Calculated properties

Y2Sc3Al3N8 (space group Pmm2)
functional: DFT (r2SCAN)
volume per atom: 11.2 Å³ per atom

HfO2 (space group P42/nmc)
functional: MACE-MPA-0 (machine-learned potential)
volume per atom: 11.3 Å³ per atom
experiment: HfO2 (P21/c): volume 11.53 Å³/atom (diffraction)